Simulation summary

rVV10 predicts that Ga₃AlN₄ (R3̄m) (biaxially strained by -0.75% in the (0001) plane) has a hole effective mass mh* harmonically averaged over directions of 0.737 m_e. HSE gives zinc silicon nitride (ZnSiN₂) (P2₁/c) (biaxially strained by -1.5% in the (001) plane) a calculated bandgap of 4.54 eV. GGA-PBEsol predicts that TlAlP₂ (R3m) (remark: without LO-TO splitting) has a maximum zone-center phonon frequency (no LO-TO splitting) of 411 cm-1. GGA-PBE gives w-boron nitride (P6₃mc) (uniaxial strain ε = -3% along [0001]) a hole effective mass mh* harmonically averaged over directions of 0.739 m_e, an E_strain of 18.04 meV per atom and a σ_uniaxial (tensile > 0) of -33.14 GPa. GGA-PBE gives NbZrSi₂O₈ (I4̄m2) (biaxially strained by +3% in the (110) plane) a calculated bandgap of 0.00 eV. GGA-PBE gives siderite (FeCO3) (R-3c) a volume per atom of 9.9 Å³ per atom. As measured, it has a volume of 9.76 Å³/atom (diffraction). GGA-PBE gives magnesite (magnesium carbonate) (R3̄c) (biaxially strained by +2% in the (0001) plane) (remark: without LO-TO splitting) a maximum zone-center phonon frequency (no LO-TO splitting) of 1397 cm-1. When unstrained MgCO3 (R-3c) is measured, the highest zone-centre phonon is 1446 cm⁻¹ (single crystal, Raman). GGA-PBEsol predicts that MgZnAsF (P3m1) (at 2 GPa) has a lowest ω_opt(Γ) (< 0 if imaginary) of -120.1 cm-1. GGA-PBE predicts that Sc₂GaN₃ (P3̄m1) has an elastic-constant Debye temperature TD of 674.4 K. GGA-PBEsol gives TaVO₅ (Pm) a volume per atom of 12.3 Å³ per atom. In experiments on TaVO5 (Pnma), the volume is 16.19 Å³/atom (diffraction). PET-OMAD-S (machine-learned potential) gives Hf₂Al₃C₄ (P6₃/mmc) a ΔHf of -0.53 eV/atom. GGA-PBE gives Ge₃Si (Cm) a ΔHf of 0.01 eV/atom. r²SCAN predicts that Zn₃Se₂Te (P6₃mc) has a ρ_calc of 5.405 g/cm3, an avg. NN distance rNN of 2.484 angstrom, a unit-cell edge length a of 4.109 angstrom, a c lattice constant of 20.24 angstrom and a mean distance between the zinc site and the 4 closest atoms of 2.523 angstrom. PBE+D3(BJ) predicts that B1 lithium chloride (biaxially strained by +1% in the (001) plane) has an E_strain of 0.343 meV per atom and an average in-plane normal stress (+ tensile, − compressive) of 0.761 GPa. GGA-PBEsol predicts that Zr₄GeSb₇ (Pm) (biaxially strained by -1.6% in the (001) plane) has a mean density of states in a window of roughly ±0.4 eV centred on EF of 0.286 states/eV per atom, an E_strain of 7.605 meV per atom and an average in-plane normal stress (+ tensile, − compressive) of -3.293 GPa. PET-MAD-S 1.6 (machine-learned potential) predicts that Al₂NP (P3m1) (biaxially strained by +1.2% in the (101̄0) plane) has a lowest ω_opt(Γ) (< 0 if imaginary) of 171.0 cm-1. SevenNet-l3i5 (machine-learned potential) gives chromium(II) orthosilicate (Cr₂SiO₄) (Fddd) (uniaxial strain ε = -1.5% along [001]) a volume per atom of 11.5 Å³ per atom. In the lab, unstrained Cr2SiO4 (Fddd) shows a volume of 10.89 Å³/atom (diffraction). DFT-LDA gives zincblende cadmium sulfide a bulk modulus of 68 GPa. In the lab, CdS (P63mc) shows a bulk modulus of 62 GPa. r²SCAN gives Ta₇NbC₂N₂ (Pm) (biaxially strained by -1.2% in the (010) plane) a volume per atom of 13.4 Å³ per atom. rev-vdW-DF2 predicts that GeBi₃SbS₇ (P3m1) has a ρ_calc of 5.835 g/cm3, an avg. NN distance rNN of 2.753 angstrom, a unit-cell edge length a of 3.982 angstrom, a c lattice constant of 21.67 angstrom and a mean first-shell distance at the S site of 2.827 angstrom. GGA-PBE gives dicesium trisulfide (Cs₂S₃) (Cmc2₁) a volume per atom of 36.9 Å³ per atom. Experiment gives Cs2S3 (Cmc21) a volume of 34.21 Å³/atom (diffraction). SevenNet-0+D3(BJ) (machine-learned potential) gives Na₃AlSiSe (Ima2) a VRH shear modulus G of 9.72 GPa, an aggregate Young's modulus Y (VRH) of 26.14 GPa, a Poisson's ratio (Hill) of 0.344, a polycrystalline P-wave velocity of 4.182 km s⁻¹, a polycrystalline shear wave velocity of 2.038 km s⁻¹ and an elastic-constant Debye temperature TD of 236.3 K. rigid-ion Morse (force field) predicts that GeSiO₄ (P2₁/c) (biaxially strained by +1.2% in the (010) plane) has an E_strain of 4.448 meV per atom and an average in-plane normal stress (+ tensile, − compressive) of 6.580 GPa. GGA-PBEsol predicts that Zn₂GeSiN₄ (P2₁) (biaxially strained by -1.5% in the (001) plane) has a volume per atom of 10.6 Å³ per atom. PBE+D3(BJ) predicts that Al6N5P (P3m1) has a mean density of states in a window of roughly ±0.4 eV centred on EF of 0.069 states/eV per atom. HSEsol predicts that GaAlO₃ (Cm) (+1.6% axial strain along [001] at fixed cross-section) has a calculated bandgap of 4.78 eV. As measured, GaAlO3 (alloy, R-3c) has a band gap of 6.45 eV (film, XPS energy-loss onset). CHGNet 0.3.0 (machine-learned potential) gives rhombohedral aluminum carbide (R3̄m) (remark: without LO-TO splitting) a maximum zone-center phonon frequency (no LO-TO splitting) of 693 cm-1. Measurements on it find a highest zone-centre phonon of 864 cm⁻¹ (the highest of six Raman-active modes, at room temperature, by Raman spectroscopy, on a powder). HSE gives Na₂PtO₂ (Immm) (uniaxial strain ε = +1% along [001]) a calculated minimum vertical band gap of 3.302 eV. GGA-PBEsol gives Sr2TiZrO6 (P4/mmm) (at 1.5 GPa) a unit-cell edge length a of 4.021 angstrom, a c lattice constant of 7.974 angstrom, a ρ_calc of 5.286 g/cm3, an avg. NN distance rNN of 2.126 angstrom, a shortest center-to-vertex distance in the Sr coordination polyhedron of 2.754 angstrom and a longest Sr bond length in the first coordination shell of 2.910 angstrom. PBE+D3(BJ) predicts that demicheleite-(Cl) (bismuth sulfochloride) (Pnma) (uniaxial strain ε = -1.5% along [010]) has a CBM effective mass of 0.74 m_e. GGA-PBE predicts that CeTiO₂S (P4/mmm) has a net spin moment of 0.24 Bohr magnetons per atom. LAK predicts that MnFeAs (P4/nmm) has a mean density of states in a window of roughly ±0.4 eV centred on EF of 0.658 states/eV per atom and a max. atomic spin moment ms of 3.767 Bohr magnetons. As measured, it has an ordered moment of 3.6 μB (for Mn, neutron diffraction).